Compound	Space group	System	Functional	Remark	Computed smallest direct gap [eV]	measured
Ag₃PS₄	No. 31	(100) surface, 11.3 Å thick film	r2SCAN	-	2.166	bulk Ag3PS4 (Pmn21): band gap 2.43 eV (powder, diffuse reflectance)
ordered GeS₀.₅Se₀.₅	No. 11	two-dimensional crystal, layer count 2	revPBE	-	1.211	bulk GeS0.5Se0.5 (alloy, Pnma): smallest direct gap 1.38 eV (polarised absorption and photoreflectance)
B1 OSr	-	-	LDA	-	3.123	smallest direct gap 5.79 eV (at X, at an unstated temperature, by optical measurements, on a single crystal)
CdCl₂	No. 166	two-dimensional crystal, layer count 3	HSE06+D3(BJ)	-	5.107	bulk CdCl2 (R-3m): band gap 6.4 eV (single crystal, near-normal-incidence reflectance)
ordered Ba₀.₅Sr₀.₅Cl₂	No. 123	(101) surface, 12.3 Å thick film	HSE06@PBE	-	6.531	-
MoSTe	R3m	sheet, 2 layers	r2SCAN	doubtful: the gap is so narrow that the bands may be crossed or inverted	0.448	-
GeSiO4	P21/c	(010) surface, 4.4 Å film	HSE06@PBE	-	4.822	-
InP	-	slab cut parallel to the (110) plane, ~12 Å thick, outermost P replaced by As	GLLB-SC	-	2.003	-
NbO₅V	No. 8	(010) surface, 7.4 Å thick film	r2SCAN	-	2.421	-
PdSSe	No. 14	(010) surface, 11.4 Å thick film	HSE06	-	0.833	bulk PdSSe (alloy, Pbca): band gap 0.65 eV
wurtzite ZnSe	P63mc	(10-10) surface, 3.4 Å film	PBEsol	-	2.285	bulk ZnSe (wurtzite, P63mc): band gap 2.8 eV
elpasolite Cs2KScCl6	Fm-3m	(110) surface, 11.7 Å film	PBE	-	3.705	-
alpha-CuInSe₂	-	(110) surface, 8.1 Å thick film	PBEsol	-	0.660	bulk CuInSe2 (chalcopyrite, I-42d): band gap 1.04 eV (300 K)
B1 BaS	-	(110) surface, 6.8 Å thick film	PBEsol	-	1.130	bulk BaS (NaCl type, Fm-3m): smallest direct gap 3.94 eV (single crystal, 2 K, direct gap at X point)
Li3Cl2I	I4/mmm	-	PBEsol	-	4.786	-
Al₃As₂Sb	No. 44	(100) surface, 4.1 Å thick film	HSE06	-	2.573	-
ordered InSe₀.₇₅S₀.₂₅	No. 8	two-dimensional crystal, layer count 2	PBE+D3(BJ)	-	1.214	-
BInP₂	No. 156	(11-20) surface, 7.2 Å thick film	PBEsol	-	0.888	-
Br₄CaCd	No. 10	-	HSE06@PBE	-	4.135	-
HLi₄N	No. 88	(001) surface, 7.4 Å thick film	rSCAN	-	1.351	-
SrCd2P2	P-3m1	(0001) surface, 7.3 Å film	HSE06@PBE	-	1.407	SrCd2P2 (P-3m1): band gap 1.29 eV (a direct gap, at 298 K, by photoluminescence, on a powder)
CaBr2	-	(001) film, about 11 Å thick, with Sn for the outermost Ca	LDA	-	2.879	-
GeHfO₄	No. 186	(10-10) surface, 5.2 Å thick film	HSE06@PBE	-	2.941	-
BrMg₂P	No. 160	(11-20) surface, 16.9 Å thick film	PBE0@PBE	-	2.255	-
ordered ZnS₀.₅Se₀.₅	No. 160	(11-20) surface, 5.9 Å thick film	HSE06	-	3.212	-
MgZnO2	R3m	(11-20) surface, 4.8 Å film	HSE03	-	3.308	MgZnO2 (alloy, P63mc): band gap 4.5 eV (film)
Al₂NP	No. 156	(11-20) surface, 7.0 Å thick film	HSE06	-	2.390	-
zinc-blende AlP	F-43m	(110) surface, 5.8 Å film	WC	-	0.527	bulk AlP (zincblende, F-43m): smallest direct gap 3.63 eV (4 K, optical)
SrZrO2	R3m	-	HSE06	-	1.158	-
CuPt-ordered InAlP2	R3m	(11-20) surface, 10.1 Å film	HSE06@PBE	-	2.131	Al0.5In0.5P (alloy, F-43m): smallest direct gap 2.61 eV (film, 6e+17 carriers per cm³, p-type cladding layer in laser structure, photoreflectance)
ClLi	-	slab cut parallel to the (10-10) plane, ~14 Å thick, outermost Cl replaced by F	HSE06@PBE	-	6.988	-
vacancy-ordered double perovskite Cl₆Cs₂Pb	No. 225	-	HSE06@PBE	-	2.564	-